fergusonite lanthanum orthoniobate by HSE06 => lattice parameter a 7.393 angstrom, b-axis length 11.57 angstrom, c-axis lattice parameter 5.235 angstrom [experimental value: a = 7.358, b = 11.538, c = 5.213 Å (single crystal, single-crystal X-ray diffraction, on the paper's own axes)]
Ag3Au12Cu [P4/mmm] by r2SCAN => lattice parameter a 4.118 angstrom, c-axis lattice parameter 16.14 angstrom